ScAg8Zn4 (C2/m), neutral Ag vacancy (12-fold site), 26-atom cell, from the pure elements; TM (remark: doubtful: it includes the strain energy of another functional's geometry); defect formation enthalpy ΔHf 1.24 eV
Rb2K2CdP2 (R-3m); HSE06; computed largest gap near EF 1.360 eV; computed energy separation between the highest filled and lowest empty states 1.360 eV
YSc2N3 (P4/nmm), (100) surface, 9.8 Å film; r2SCAN; valence band maximum below the vacuum level 3.14 eV
Sc3PdGa5 (P-62m), Pb dopant on a Ga site (12-fold site), dopant: Pb, 20%; optB88-vdW; N(E) within ~0.4 eV of EF 0.444 states/eV per atom
silver chloride (P42/mnm), (100) surface plane, film thickness 10.6 Å; HSE06; valence band maximum below the vacuum level 6.98 eV; vs measured: AgCl (Fm-3m): ionisation energy = 6 eV (photoemission threshold)
Cd3Zn4O7 (R3m), neutral vacancy on the Cd sublattice (site 2 of 3), calculated in a cell of 42 atoms; r2SCAN; largest atomic spin magnetic moment 0.475 Bohr magnetons
ScAu5 (P-62m), (10-10) surface, 13.0 Å film; WC; N(E) within ~0.2 eV of EF 0.446 states/eV per atom
Cs3RbCd2Pb2 (Pm); SOGGA; computed energy separation between the highest filled and lowest empty states 0.155 eV
LaRhAl11 (P-1), neutral La-on-Al antisite (next to 12 Al, 1 La and 1 Rh), calculated in a cell of 26 atoms; r2SCAN; N(E) within ~0.4 eV of EF 0.399 states/eV per atom
LaHf2Ir2 (I4/mmm), (100) surface plane, film thickness 8.9 Å; r2SCAN; surface energy σ 1.75 J/m²
ZrTi2Co3Cu6 (Fmmm); r2SCAN; formation enthalpy -0.10 eV/atom
NbW3Pt2Al6 (R3m); MACE-MPA-0 (machine-learned potential); formation enthalpy -0.35 eV/atom
211 MAX phase vanadium aluminum carbide, Mo dopant on an Al site, substitution level 1/8; HSE06 (remark: doubtful: it includes the strain energy of another functional's geometry); substitutional energy 1.11 eV
BaRh2Sb (R-3m), (10-10) surface plane, film thickness 7.8 Å; r²SCAN+rVV10; surface energy σ 1.25 J/m²
CuO2Br (R-3m), (11-20) surface plane, film thickness 4.7 Å; r2SCAN (remark: doubtful); workfunction 5.91 eV
Cr3Mn4 (I4/mmm); MEAM (force field); arithmetic mean of the Voigt and Reuss shear moduli 64.96 GPa; isotropic Young's modulus in the Voigt–Reuss–Hill (VRH) scheme 170.6 GPa; C11 233.0 GPa; C12 95.58 GPa; C13 129.4 GPa; C33 195.3 GPa
CoPdNi (C2/m); HISS; computed energy gap 0.00 eV
Mg2TaN3 (C2/m), (010) surface plane, film thickness 13.9 Å; r2SCAN; average nearest-neighbor distance 2.073 Å; film thickness measured between the outermost atomic centers 12.54 Å; minimum interatomic distance 1.976 Å
Co2Cu2Al (I4/mmm), (001) surface, 7.1 Å film; PBEsol; N(E) within ~0.2 eV of EF 1.231 states/eV per atom; DOS spin polarization near EF -72.57 %; largest atomic spin magnetic moment 0.756 Bohr magnetons; magnetocrystalline anisotropy energy E_MCA (positive favors an easy axis) -0.156 meV atom⁻¹; magnetocrystalline anisotropy constant times film thickness, K·t (positive for an easy axis) -1.592 mJ/m²; orbital contribution to the magnetic moment of the most magnetic element 0.033 Bohr magnetons
Sr6Ru3O14 (P3), Ir dopant on a Ru site (site 2 of 3), substitution level 1/6; r2SCAN (remark: not the ground state; doubtful: two programs disagree under PBEsol); N(E) within ~0.4 eV of EF 0.260 states/eV per atom; DOS spin polarization near EF -59.57 %; cell spin magnetic moment 11 Bohr magnetons; largest atomic spin magnetic moment 1.740 Bohr magnetons
Ruddlesden-Popper Ba2ZrO4 (I4/mmm), Ca substituting for Ba, 1 in 10; PET-OMat-S (machine-learned potential); substitutional energy 0.35 eV
InSn3 (I4/mmm), Cd substituting for In, 1 in 9; r2SCAN; lattice parameter a 4.684 Å; c 9.867 Å; average distance from the impurity site to the 12 nearest atoms 3.326 Å; per-atom volume change ΔV/V0 -0.384 %
Ti6PtSn (Pm-3), neutral vacancy on the Sn sublattice, 32-site supercell, all Δμ = 0 relative to the elemental phases; PBEsol; defect formation enthalpy ΔHf 4.20 eV
scandium niobate (C2/c), (010) surface plane, film thickness 10.5 Å; TASK (remark: doubtful: the cells may differ in a second way, such as a distortion that only some of them made, so their differences needn't come from the stated change); computed Eg^dir 4.397 eV; vs measured: bulk ScNbO4 (monoclinic wolframite-type, P2/c): band gap = 4.8 eV (powder, UV-vis diffuse reflectance)
Mg2Rh9Zn (P4/mmm), Ru dopant on a Rh site (site 1 of 4), substitution level 1/36; r2SCAN; lattice parameter a 3.829 Å; c 11.47 Å; average distance from the impurity site to the 12 nearest atoms 2.679 Å; per-atom volume change ΔV/V0 0.020 %
Zn6S2Te3Se (P1); PET-MAD-S 1.6 (machine-learned potential); arithmetic mean of the Voigt and Reuss shear moduli 27.88 GPa; isotropic Young's modulus in the Voigt–Reuss–Hill (VRH) scheme 71.79 GPa; highest phonon frequency at q = 0 for the cell used in the calculation 297.4 cm^-1; energy relative to the composition-weighted average of Zn3SSe2 and Zn3STe2 in their Cc forms 7.545 meV atom⁻¹; Voigt-Reuss-Hill Poisson ratio ν_VRH 0.287; longitudinal sound velocity vl (polycrystalline) 4.226 km s⁻¹
Mg2CrCo3S8 (R-3m), neutral Cr-on-Co antisite, calculated in a cell of 28 atoms; HSE06 (remark: not the ground state); computed largest gap near EF 1.843 eV; computed energy separation between the highest filled and lowest empty states 1.843 eV; cell spin magnetic moment 9 Bohr magnetons; largest atomic spin magnetic moment 2.922 Bohr magnetons
Na2LiNb3Rh3In3 (Imm2); r²SCAN+SOC (remark: doubtful); reciprocal of the direction-averaged inverse hole effective mass 0.360 m_e
Ag3Sc2AlO6 (C2/m); HISS; median energy of optical transitions 7.764 eV
TaW2S5Se (Cm); LDA; N(E) within ~0.4 eV of EF 0.369 states/eV per atom
Co4Pt4Ni (I4/mmm); LDA; total magnetic moment per atom 0.93 Bohr magnetons per atom
FePt2Ni9 (P4/mmm), Ag substituting for Pt, 1 in 8; r²SCAN+rVV10 (remark: doubtful: it includes the strain energy of another functional's geometry); substitutional energy 1.19 eV